Computed values

At the r2SCAN level, orthorhombic Cd4CsHg2RbTe7 (Cmm2, orthorhombic) shows a magnetic moment of 0.00 μ_B/atom.
At the r2SCAN+rVV10 level, MoO3 (R3m) shows a mass density of 4.24 g/cm3, a signed distance to the hull of all other phases (positive above) of 30 meV/atom and an E_coh per atom of 5.70 eV atom⁻¹. In the lab, MoO3 (Pnma) shows a density of 4.7 g/cm³ (298 K). In the lab, MoO3 (orthorhombic, Pnma) shows a cohesive energy of 2136 kJ/mol, or 5.535 eV per atom (atomization energy at 0 K).
At the r2SCAN level, orthorhombic Al3B4 (Immm, orthorhombic) shows a magnetic moment of 0.00 μ_B/atom.
At the r2SCAN+rVV10 level, hexagonal ordered Hg0.25Cd0.75Se (P63mc, hexagonal) shows an a-axis lattice thermal conductivity at 300 K (r2SCAN, phonon BTE) of 1.10 W/(m·K), a lattice thermal conductivity along the b axis at 300 K (BTE, r2SCAN) of 1.10 W/(m·K), a lattice thermal conductivity along [001] at 300 K obtained by solving the BTE with r2SCAN force constants of 1.34 W/(m·K), a MFP below which phonons contribute 50% of κ_lat at 300 K (r²SCAN, BTE) of 9.1 nm, an average lattice thermal conductivity κ_L at 300 K without isotope scattering (Boltzmann transport equation, r2SCAN) of 1.19 W/(m·K) and a Γ_4ph/Γ_total of heat-carrying phonons (r2SCAN+vdW, 300 K) of 41 %.
At the r2SCAN level, andalusite-type Al2GeO5 shows a formation enthalpy of -2.74 eV atom⁻¹.
According to Boltzmann equation in PET-MAD, on a structure that the potential relaxed and DFT didn't, with Mg's mass set to 54.9, rhombohedral AlAsMgSe (R3m, rhombohedral) (temperature: 300, mass of: Mg, mass: 54.9) has a κ_C/(κ_P + κ_C) at T = 300 K (MLIP-based phonon BTE, mass substitution on one element) of 1.13 %, a four-phonon scattering fraction for heat-carrying phonons at 300 K (BTE, MLIP, one element's mass changed) of 13.1 %, a κ-weighted median phonon MFP at 300 K with mass substitution on one element (Boltzmann transport, ML force field) of 69.3 nm, a lattice thermal conductivity along the a axis at 300 K from the Boltzmann transport equation using a machine learning interatomic potential, with the mass of one element altered of 18.42 W/(m·K), a κ_ph,b (300 K, BTE with an ML potential, modified mass for one atomic species) of 18.42 W/(m·K) and a κ_lat,c (300 K, BTE, ML potential, mass substitution on one element) of 8.83 W/(m·K).
At the HSE06 level, rhombohedral ordered Mg0.5Hg0.5O (R-3m, rhombohedral) shows a theoretical smallest direct gap of 3.63 eV and a bandgap calculated with spin–orbit coupling (SOC) of 3.03 eV.
At the r2SCAN, harmonic level, trigonal Cs2H3Rb (P-3m1, trigonal) (element: H) shows a square root of the one-axis MSD of hydrogen atoms at 298 K calculated with the r²SCAN functional of 0.229 Å.
At the r2SCAN level, orthorhombic BiO7Ru2 (I212121, orthorhombic) shows a magnetic moment of 0.00 μ_B/atom.
According to r2SCAN, wurtzite AlN (P63mc, hexagonal) (temperature: 500) has a lattice thermal conductivity along [001] at 500 K obtained by solving the BTE with r2SCAN force constants of 149.87 W/(m·K).
At the r2SCAN level, tetragonal CdMg2N2 (I4/mmm, tetragonal) shows a magnetic moment of 0.00 μ_B/atom.
According to r2SCAN, hexagonal BCoTi (P-62m, hexagonal) has a modulus of elasticity in shear of 179.2 GPa and a Young modulus of 434 GPa.
At the Boltzmann equation in r2SCAN+U level, hexagonal BO3W (P63/m, hexagonal) (remark: without scattering by spins) shows a κ_lat anisotropy ratio (max/min) at 300 K from BTE calculations using r2SCAN with a Hubbard U correction of 1.63, a minimum over directions of the lattice thermal conductivity κ_l at 300 K from Boltzmann transport using r2SCAN with a Hubbard U correction of 15.27 W/(m·K), a κ_l,avg (300 K, phonon BTE, r2SCAN+U) of 18.47 W/(m·K) and an average κ_lat (r2SCAN+U, 300 K, grain size 20 nm) of 5.3 W/(m·K).
At the r2SCAN level, the (2 0 1) surface plane of monoclinic CdO11V4 (C2/m, monoclinic) shows a specific surface energy of 0.48 J m⁻².
According to Boltzmann equation in r2SCAN+U, NiPtO3 (R3c) (temperature: 300) (remark: without scattering by spins) has a mean phonon thermal conductivity κ_ph at 300 K calculated using r2SCAN with a Hubbard U correction of 42.7 W/(m·K), a minimum over directions of the lattice thermal conductivity κ_l at 300 K from Boltzmann transport using r2SCAN with a Hubbard U correction of 41.45 W/(m·K) and a κ_lat anisotropy ratio (max/min) at 300 K from BTE calculations using r2SCAN with a Hubbard U correction of 1.09.
According to r2SCAN, rhombohedral As3Cs2NaO9 (R3, rhombohedral) has a modulus of elasticity in shear of 10 GPa and a Young modulus of 27 GPa.
At the ensemble Monte Carlo (on r2SCAN's valleys corrected by HSE06) level, tetragonal Ag2BeS4Sn (I-4, tetragonal) (bands: hse06, direction: fastest, kelvin: 300, field: 100, length: 50) shows an electron v_d,max of 1.60 10⁷ cm/s, an applied field needed to bring electrons to 90% of their highest drift velocity of 46 kV/cm, a threshold field E_th for peak electron velocity of 66 kV/cm, an electron drift velocity reduction from E_peak to 2E_peak of 23 %, an electron drift velocity under an applied field of 100 kV/cm of 1.43 10⁷ cm/s and an average energy per electron in an electric field of 100 kV/cm of 0.331 eV.
At the r2SCAN+rVV10 level, rhombohedral Bi4Hf3Ir3LuNi (R3m, rhombohedral) shows a magnetic moment of 0.00 μ_B/atom.
According to r2SCAN, orthorhombic B2Ru has a bulk modulus B of 297 GPa. Measurements on B2Ru (Pmmn) find a bulk modulus of 281 GPa (X-ray diffraction under pressure).
According to r2SCAN, tetragonal ordered CuSe0.5S0.5 (P4/nmm, tetragonal) has a mass density of 5.30 g/cm3, a signed distance to the hull of all other phases (positive above) of 126 meV/atom, an E_coh per atom of 3.44 eV atom⁻¹ and a D(E_F) of 0.79 per eV per atom.
At the G0W0@r2SCAN level, tetragonal Bi2MgNa2 (P4/nmm, tetragonal) (start: r²SCAN) shows a G0W0 electron lifetime at 2 eV of 10.0 fs, a G0W0 electron inelastic mean free path at 2 eV of 5.8 nm, a τ_h at 2 eV (G₀W₀) of 4.1 fs, a G0W0 hole inelastic mean free path at 2 eV of 2.2 nm and a G0W0 electron inelastic mean free path at 5 eV of 2.3 nm.
At the HSEsol level, hexagonal ordered In0.5Ga0.5Te (P63mc, hexagonal) shows a formation enthalpy of -0.41 eV atom⁻¹.
At the r2SCAN+rVV10, from the elastic constants level, trigonal Al4Be6C11N4Si8 (P3m1, trigonal) shows a polycrystalline longitudinal sound velocity of 12.20 km s⁻¹, a S-wave velocity V_S of the polycrystalline aggregate of 7.65 km s⁻¹ and a θ_D from the elastic constants C_ij of 1186 K.
According to r2SCAN, rhombohedral MgMo6S8 (R-3, rhombohedral) has a formation enthalpy of -0.89 eV atom⁻¹.
According to r2SCAN+U, orthorhombic BaCr2O4 (Pmmn, orthorhombic) has a max. atomic moment of 2.42 μ_B, a volume magnetization μ_0M of 0.00 T and an energy change from FM to the most stable non-FM ordering of -21 meV per magnetic atom.
At the Boltzmann equation in r2SCAN+rVV10 level, monoclinic Cu9Sc5Se12 (Cm, monoclinic) (temperature: 300) shows a lattice thermal conductivity (κ_xx + κ_yy + κ_zz)/3 at 300 K (r2SCAN, BTE) of 0.98 W/(m·K), a lattice thermal conductivity along the least conductive direction at 300 K (BTE, r2SCAN) of 0.88 W/(m·K), a ratio of κ_L in the most conductive direction to that in the least conductive at 300 K (Boltzmann transport, r²SCAN) of 1.19, a mean relative spectral width of the phonon modes at 300 K from Boltzmann transport theory at the r²SCAN level of 7.12 % and a fraction of the phonon thermal conductivity carried by interband tunneling at 300 K (r2SCAN BTE) of 33.17 %.
According to rev-vdW-DF2, tetragonal O2Sr (I4/mmm, tetragonal) has a mass density of 4.74 g/cm3. When it is measured, the density is 4.78 g/cm³ (tetragonal, 298 K).
According to r2SCAN+rVV10, the (0001) surface plane of rhombohedral O3PdZn (R-3, rhombohedral) has an ionization potential of 6.71 eV.
According to r2SCAN+rVV10, orthorhombic In9Ni4Sm11 (Cmmm, orthorhombic) has a spin polarization of the current (negative for minority spin) of 0.00 %, a square root of the Fermi-surface average of v_F² of 3.04 10⁵ m/s, a smallest principal plasma frequency of 1.68 eV, a ρλ of 30.3 10⁻¹⁶ Ω m², a ρ × λ (best axis) of 15.7 10⁻¹⁶ Ω m² and a ρ_0λ along the worst transport axis of 57.1 10⁻¹⁶ Ω m².
At the r2SCAN level, trigonal Lu2O4 (P-3m1, trigonal) shows a formation enthalpy of -3.06 eV atom⁻¹.
At the an independent-particle absorption spectrum (r2SCAN, shifted to HSE06's gap) level, monoclinic BLiO2 (C2/m, monoclinic) (gap: HSE06, wavelength: 589, thickness: 500) shows a theoretical energy of the absorption threshold above the fundamental gap of 0.65 eV, a real part of the complex refractive index at 589 nm of 1.62 and a Δn at 589 nm of 0.251.
According to r2SCAN, TbScSe2 (P-3m1) has a formation enthalpy of -1.89 eV atom⁻¹.